Simulation summary

trigonal SrSn2Si2 (P-3m1) was studied in PBEsol (remark: without LO-TO splitting), where its highest optical phonon frequency at Γ equals 271 cm-1. Within rev-vdW-DF2, rhombohedral carbon (C) (R-3m) (-4.5% biaxial strain parallel to (0001)) is found to have a volume of 8 Å³/atom. When unstrained C (Fd-3m) is measured, the volume is 5.67 Å³/atom (303 K, diffraction). CaF2 (Fm-3m) (+2% biaxial strain in the (111) plane) was studied in HSE06@PBE, where its theoretical band gap equals 9.4 eV. Experiment gives unstrained CaF2 (fluorite, Fm-3m) a band gap of 12.0 eV. hexagonal AgCu2Al (P-6m2) (with the lattice vectors of AgCu2Sn) was studied in PBEsol, where its theoretical band gap equals 0.0 eV. Within PBEsol, trigonal Ti4Al2CN (P-3m1) is found to have a volume of 13 Å³/atom. Within PBEsol, trigonal magnesium germanium nitride (MgGeN2) (P3m1) (remark: doubtful: the gap is so narrow that the bands may be inverted) is found to have an electron effective mass m* of 0.11 mₑ. tetragonal Ti2TaRu3 (P4/mmm) was studied in PBEsol (remark: without LO-TO splitting), where its highest optical phonon frequency at Γ equals 313 cm-1. rhombohedral ordered Ga0.5Al0.5N (R3m) (+0.5% [1-100] uniaxial strain) was studied in PBEsol on HSE06 bands + SOC, where its 300 K electron mobility averaged over x, y and z equals 1358 cm²/(V s), its electron mobility along the stress direction at room temperature equals 1350 cm²/(V s), its electron mobility μe at room temperature averaged over directions normal to the stress axis equals 1362 cm²/(V s), its hole mobility at room temperature averaged over x, y and z equals 69.95 cm²/(V s), its μh along the stress axis at room temperature equals 61.28 cm²/(V s) and its mean hole mobility transverse to the applied stress at room temperature equals 74.28 cm²/(V s). As measured, Ga0.5Al0.5N (alloy, P63mc) has an electron mobility of 74 cm²/(V s) (film, 4.4e+18 carriers per cm³, n-type, Si-In co-doped). As measured, Ga0.5Al0.5N (alloy, wurtzite, P63mc) has a hole mobility of 2.7 cm²/(V s) (film, 2.2e+17 carriers per cm³, p-type, Mg-doped, on AlN/sapphire template). cubic sodium selenide (Na2Se) (Fm-3m) (with the lattice vectors of Na2S) was studied in PBE+D3(BJ) (remark: doubtful), where its harmonic mean of the directional hole effective masses equals 0.750 mₑ. Within PBEsol, KNaCl2 (P4/mmm) is found to have a crystallographic density Dx of 2.073 g/cm^3, a mean nearest-neighbour (NN) spacing of 2.985 angstrom, an average distance from Na to its 6 nearest neighbors of 2.986 angstrom and an average distance from K to its 6 nearest neighbors of 2.986 angstrom. Measurements on Na0.5K0.5Cl (alloy, Fm-3m) find a density of 2.0368 g/cm³ (directly measured bulk density, includes Schottky defects). Within HSEsol, trigonal Pb2CdTe3 (P-3m1) is found to have a theoretical minimum vertical band gap of 1.141 eV. Within LDA, tetragonal HfZrMo2N4 (P4/mmm) (with the lattice vectors of HfZrTi2N4) is found to have a theoretical band gap of 0.0 eV. cubic boron arsenide (+3% biaxial strain parallel to (001)) was studied in PET-OMat-S (machine-learned potential), where its κl,avg (300 K) equals 890.4 W m⁻¹ K⁻¹, its lattice thermal conductivity perpendicular to the c axis at room temperature equals 908.1 W m⁻¹ K⁻¹, its κL along the c axis at room temperature equals 854.9 W m⁻¹ K⁻¹ and its direction-averaged lattice contribution to the thermal conductivity at room temperature with every element isotopically pure equals 999.8 W m⁻¹ K⁻¹. Measurements on unstrained BAs (F-43m) find a thermal conductivity of 1160 W/(m K) (295 K, time-domain thermoreflectance). Measurements on unstrained BAs (zincblende, F-43m) find a thermal conductivity of 1300 W/(m K) (single crystal, 298 K). marcasite-type RuP2 (Pnnm) was studied in PBEsol (remark: without LO-TO splitting), where its highest optical phonon frequency at Γ equals 509 cm-1. zinc-blende boron phosphide (F-43m) (at p = 12 GPa) was studied in GFN1-xTB (tight binding), where its harmonic mean of the directional hole effective masses equals 0.243 mₑ. Within PBEsol, vacancy-ordered double perovskite rubidium hexachlorostannate (Fm-3m) (at p = 0.5 GPa) is found to have a min. optical phonon freq. at Γ (imag. as negative) of 28.92 cm-1. Within r2SCANh, trigonal ordered Cd0.5Zn0.5Te (P3m1) is found to have a theoretical band gap of 1.9 eV. Within PBEsol, tetragonal TiTaB2 (P4/mmm) (with the lattice vectors of TiTaC2) is found to have a mean density of states in a window of roughly ±0.2 eV centred on EF of 0.299 states/eV per atom, a ⟨vF⟩ of 7.597 10⁵ m/s, a Hill-averaged shear modulus GH of 170.3 GPa, an isotropic Young's modulus in the Voigt–Reuss–Hill (VRH) scheme of 436.3 GPa, a C11 of 541.8 GPa and a C12 of 325.1 GPa. cubic ordered Sr0.75Ca0.25O (Pm-3m) was studied in rigid-ion Morse (force field), where its volume equals 16 Å³/atom. Within LDA, V (Im-3m) is found to have a mean density of states in a window of roughly ±0.4 eV centred on EF of 1.520 states/eV per atom. Within mBJ, antifluorite lithium oxide (+1% biaxial strain parallel to (001)) is found to have a theoretical band gap of 7.3 eV. As measured, unstrained Li2O (Fm-3m) has an optical gap of 6.6 eV (optical absorption). Within PBEsol, MgAg2In (Fm-3m) is found to have a volume of 18 Å³/atom. Within MACE-MPA-0 (machine-learned potential), tetragonal IrAgCu2 (P4/mmm) is found to have a volume of 14 Å³/atom. CaPd2As2 (I4/mmm) was studied in PBEsol, where its volume equals 19 Å³/atom.